DFT results

Compound & Symmetry & Case & Functional & Remark & Result & measured \\
\hline
monoclinic SbPSe4 & C2/m, No. 12 & - & r2SCAN+rVV10 & - & crystallographic density Dx 4.66 g/cc; E_coh 2.99 eV/atom & - \\
rhombohedral Ga2SiS5 & R-3m, No. 166 & - & r2SCAN+rVV10 & - & atomic volume 20.2 Å³ per atom & - \\
Nb2Se5 & P21/m & - & r2SCAN+rVV10 & - & crystallographic density Dx 6.21 g/cc; energy relative to competing phases 29 meV per atom; E_coh 4.73 eV/atom; density of states at the Fermi level 0.26 per eV per atom & - \\
cubic Fe3NiPd4Al8 & Pm-3m, No. 221 & - & r2SCAN+rVV10 & - & site magnetic moment (max.) 1.87 μB; magnetic polarization J 0.07 T; absolute DOS spin polarization at EF 12 %; energy of the lowest non-ferromagnetic order relative to the ferromagnetic state -71 meV per magnetic atom & - \\
vaterite-type yttrium borate & C2/c, No. 15 & - & r²SCAN & - & E_form -3.38 eV/atom & - \\
tetragonal Fe4N (tetrairon nitride) & I4/mmm, No. 139 & - & PBEsol & - & bulk modulus B 198 GPa & Fe4N (cubic, Pm-3m): bulk modulus = 144.4 GPa (powder, 300 K, synchrotron XRD in diamond anvil cell) \\
orthorhombic MnCoB(113) slab & Fmmm, No. 69 & - & r²SCAN & - & specific surface energy 2.32 J m⁻² & - \\
tetragonal Sr2CoPdO4 & I4/mmm, No. 139 & - & HSE06 & - & total magnetic moment per atom 0.00 Bohr magnetons per atom & - \\
orthorhombic SrCuIn4 & Cmcm, No. 63 & ISPIN = 1 & r²SCAN & - & E_form -0.34 eV/atom & - \\
monoclinic AlOsO4 & C2/m, No. 12 & - & r²SCAN & - & crystallographic density Dx 7.94 g/cc; energy relative to competing phases -5 meV per atom; E_coh 5.86 eV/atom & - \\
Cr3W2O15 & I-4 & - & r²SCAN & - & atomic volume 18.2 Å³ per atom & - \\
Mn4CN & I-4m2 & - & optB86b-vdW & - & crystallographic density Dx 6.68 g/cc; energy relative to competing phases 141 meV per atom; density of states at the Fermi level 0.63 per eV per atom & - \\
triclinic Na4CaCd3Zr2O10 & P1, No. 1 & - & HSE06 & - & atomic volume 12.8 Å³ per atom & - \\
cubic Er4MgMn & F-43m, No. 216 & - & r²SCAN & 4f moments left out & site magnetic moment (max.) 3.55 μB; magnetic polarization J 0.14 T; absolute DOS spin polarization at EF 1 %; energy of the lowest non-ferromagnetic order relative to the ferromagnetic state 32 meV per magnetic atom & - \\
orthorhombic PuCuHg & Imma, No. 74 & - & r²SCAN & - & E_form -0.09 eV/atom & - \\
monoclinic Mn3Fe6Ir3Ga4 & Cm, No. 8 & - & r2SCAN with spin-orbit coupling in second variation & - & orbital magnetic moment of the most magnetic atom (r2SCAN) 0.029 μB & - \\
trigonal Nb4V3Mn11 & P-3m1, No. 164 & - & r²SCAN & - & bulk modulus B 78 GPa & - \\
hexagonal LiZnP (lithium zinc phosphide) & P63/mmc, No. 194 & - & r²SCAN & - & crystallographic density Dx 3.45 g/cc; energy relative to competing phases 113 meV per atom; E_coh 2.69 eV/atom & - \\
monoclinic SrSc2IrO6 & P21/c, No. 14 & - & r²SCAN & - & total magnetic moment per atom 0.00 Bohr magnetons per atom & - \\
cubic Bi4Fe3O12 & I-43d, No. 220 & - & r2SCAN+U & - & bulk modulus B 44 GPa & - \\
Ca2RuIn & P4/mmm & - & r²SCAN & - & atomic volume 23.5 Å³ per atom & - \\
monoclinic Mn2Sn2O5 & Pc, No. 7 & - & r2SCAN+U+rVV10 & - & total magnetic moment per atom 0.00 Bohr magnetons per atom & - \\
monoclinic PdInF5 & C2/c, No. 15 & - & r²SCAN & - & crystallographic density Dx 5.02 g/cc; energy relative to competing phases 67 meV per atom; E_coh 3.70 eV/atom & - \\
orthorhombic Y5B & Pmc21, No. 26 & - & r²SCAN & - & E_form -0.13 eV/atom & - \\